DFT results

With r2SCAN meta-GGA, we obtain for the (11-20) face of NiAs-type TiS (8.0 Å thick) a calculated electronic band gap of 0.00 eV.

As measured, SnZrS3 (Pnma) has a band gap of 1.16 eV (powder, optical measurement). Calculations on SnZrS3 [Pnma] with HSE06 hybrid DFT yield a calculated electronic band gap of 1.68 eV.

Calculations on the (010) face of magnesium tungsten oxide Mg3WO6 [#14] (10.6 Å thick) with N12-SX yield a calculated electronic band gap of 4.45 eV.

As measured, bulk AgAlO2 (orthorhombic β, Pna21) has a band gap of 2.95 eV. Calculations on the (110) surface of AgAlO2 [I-42d] (10.5 Å film) with r2SCAN+D3(BJ) yield a calculated electronic band gap of 1.44 eV.

Calculations on a slab cut parallel to the (001) plane of intermetallic Au3Cu2 (approximately 13 Å in thickness, {111}-oriented in the parent tetragonal frame, silver in place of the outermost gold) with HISS+SOC yield a calculated electronic band gap of 0.00 eV.

With GGA-PBEsol, we obtain for the (010) face of intermetallic PtNiCu6 [#12] (5.5 Å thick) a calculated electronic band gap of 0.00 eV.

With DFT-LDA, we obtain for Ge2SeTe [Pmc21] a calculated electronic band gap of 0.51 eV.

With HSE06 hybrid DFT, we obtain for the (110) face of intermetallic Fe2CoPd3 [#123] (5.6 Å thick) a calculated electronic band gap of 0.00 eV.

With HSE06 hybrid DFT, we obtain for intermetallic Ti3NbAl12 [#229] a calculated electronic band gap of 0.00 eV.

Calculations on the (0001) surface of hexagonal TbH3O3 [P63/m] (8.8 Å film) with r2SCAN meta-GGA yield a calculated electronic band gap of 0.60 eV.

Calculations on intermetallic TiCo2Al [#44] with PBEsol+DMFT yield a calculated electronic band gap of 0.00 eV.

Experimentally, bulk PbO2 (β, P42/mnm) has an optical gap of 1.7 eV. With HSE06 hybrid DFT, we obtain for the (110) face of lead oxide PbO2 [#87] (15.9 Å thick) a calculated electronic band gap of 1.44 eV.

Calculations on In2SbBi [#122] with HSE06 hybrid DFT yield a calculated electronic band gap of 0.00 eV.

With r2SCANh, we obtain for Hg3CdS2Te2 [#38] a calculated electronic band gap of 0.16 eV.

With r2SCAN meta-GGA, we obtain for the (001) face of intermetallic Sc3Hf4Zr4 [#71] (17.4 Å thick) a calculated electronic band gap of 0.00 eV.

Calculations on Cd4Zn2S5Se [#1] with HSE06 hybrid DFT yield a calculated electronic band gap of 2.23 eV.

Calculations on the (11-20) surface of Ti2ZrMoC4 [R3m] (6.2 Å film) with HSE06 hybrid DFT yield a calculated electronic band gap of 0.00 eV.

With HSE06 hybrid DFT, we obtain for the (110) surface of SrAuAs [I41md] (4.6 Å film) a calculated electronic band gap of 0.50 eV.

With HSE06 hybrid DFT, we obtain for the strontium yttrium selenide SrY4Se5 [#12] a calculated electronic band gap of 0.00 eV.

With r2SCAN-L, we obtain for MnFeCo4Pd2Ni8 [Fmmm] a calculated electronic band gap of 0.00 eV.

With HISS, we obtain for intermetallic HfNi3 [#59] a calculated electronic band gap of 0.00 eV.

Calculations on CaZrAsPO8 [Cm] with HSE06 hybrid DFT yield a calculated electronic band gap of 5.35 eV.

Calculations on the (11-20) face of yttrium silver aluminum germanide YAgAl4Ge2 [#166] (4.2 Å thick) with r2SCAN meta-GGA yield a calculated electronic band gap of 0.00 eV.

Calculations on a 2D sheet of tantalum molybdenum rhenium sulfide TaMo3ReS10 [#8] (thickness 1 layer) with HSE06+D3(BJ) yield a calculated electronic band gap of 1.11 eV.

With r2SCAN+D3(BJ), we obtain for Sb3As5Se12 [#6] a calculated electronic band gap of 0.59 eV.

Calculations on intermetallic Ti3CrRu4 [#123] with HSE06 hybrid DFT yield a calculated electronic band gap of 0.00 eV.

Measurements on CdAg2P2S6 (C2/c) find a band gap of 2.49 eV (298 K, diffuse reflectance). Calculations on CdAg2P2S6 [#15] with rVV10 yield a calculated electronic band gap of 1.55 eV.

With r2SCAN meta-GGA, we obtain for the ruthenium nickel silicide Ru4NiSi5 [#12] a calculated electronic band gap of 0.00 eV.

With HSE06 hybrid DFT, we obtain for HfZrSbAs [P-6m2] a calculated electronic band gap of 0.00 eV.

Calculations on the (100) face of intermetallic PtAl3 [#62] (10.2 Å thick) with HSE12s yield a calculated electronic band gap of 0.00 eV.

Calculations on the (110) surface of Mg2Si3O8 [C2/m] (14.2 Å film) with HISS yield a calculated electronic band gap of 7.23 eV.

Calculations on a slab cut parallel to the (100) plane of intermetallic TiPt3 (thickness ≈ 8 Å, Ir substituted for the outermost Pt) with r2SCAN meta-GGA yield a calculated electronic band gap of 0.00 eV.